DFT results

Fe6NiRh (I4/mmm) by r²SCAN → volume 12.2 Å³ per atom
CsCl-type strontium sulfide by HSE → volume 24.2 Å³ per atom; vs expt.: SrS (Fm-3m): volume = 27.27 Å³/atom (diffraction)
LiMgSn (P-6m2) by GGA-PBE → volume 21.5 Å³ per atom
NaGaGe (P6_3/mmc) by r²SCAN → volume 23.4 Å³ per atom
CaNi2Ge2 (I4/mmm) by r2SCAN+rVV10 → volume 16.2 Å³ per atom
BaMnBeP2 (P4_2/mmc) by r²SCAN → volume 19.7 Å³ per atom
K3NiOTe (P21) by r²SCAN → volume 30.2 Å³ per atom
Na2SrCdAs2 (Pmc2_1) by r²SCAN → volume 25.0 Å³ per atom
LaAuIn (P-62m) by r²SCAN → volume 25.4 Å³ per atom; vs expt.: volume = 24.79 Å³/atom (diffraction)
La2Pd2CuAl5 (Ibam) by r²SCAN → volume 19.7 Å³ per atom
PbSn3 (P-6m2) by r²SCAN → volume 31.1 Å³ per atom
Li2Fe3Ni9P7 (P-6) by GGA-PBEsol → volume 11.3 Å³ per atom
NiGa2Se4 (P-3m1) by r2SCAN+rVV10 → volume 22.5 Å³ per atom
MnHf2Te2 (I4/mmm) by r2SCAN+rVV10 → volume 23.7 Å³ per atom
Th3Co3Sb4 (I-43d) by r²SCAN → volume 22.4 Å³ per atom; vs expt.: volume = 21.93 Å³/atom (diffraction)
AgPdF3 (Imma) by r²SCAN → volume 14.0 Å³ per atom
K2Pb2O3 (I2_13) by r²SCAN → volume 21.5 Å³ per atom; vs expt.: volume = 21.31 Å³/atom (diffraction)
LiPd2Sn (Fm-3m) by r²SCAN → volume 15.6 Å³ per atom; vs expt.: volume = 15.36 Å³/atom (diffraction)
Tl2TcCl6 (Fm-3m) by r2SCAN+rVV10 → volume 25.5 Å³ per atom
ScV2B6 (P6/mmm) by r²SCAN → volume 8.4 Å³ per atom
RaThTi2O6 (P21) by r2SCAN+U → volume 13.3 Å³ per atom
Sr2Mg2ON2 (R-3m) by r²SCAN → volume 15.1 Å³ per atom
YCoAl4 (Pmma) by r²SCAN → volume 16.8 Å³ per atom
Ni2FeCl7 (P1) by r2SCAN+rVV10 → volume 20.8 Å³ per atom
Mn2O3(OH) (C2/m) by r2SCAN+U → volume 10.3 Å³ per atom
BiNbO4 (bismuth niobate) (Cc) by r2SCAN+U → volume 14.1 Å³ per atom; vs expt.: BiNbO4 (P-1): volume = 13.55 Å³/atom (diffraction)
K2TiTeS2 (Cmcm) by HSEsol → volume 28.1 Å³ per atom
LiAlC (F-43m) by HSE → volume 9.7 Å³ per atom
AuTiS2 (R-3m) by r²SCAN → volume 18.9 Å³ per atom
ArSi3O6 (I41/amd) by r²SCAN → volume 15.4 Å³ per atom
MgBeO2 (I-42d) by r²SCAN → volume 9.0 Å³ per atom
tetragonal LaOCl (P4/nmm) by HSE → volume 19.6 Å³ per atom; vs expt.: volume = 19.47 Å³/atom (293 K, diffraction)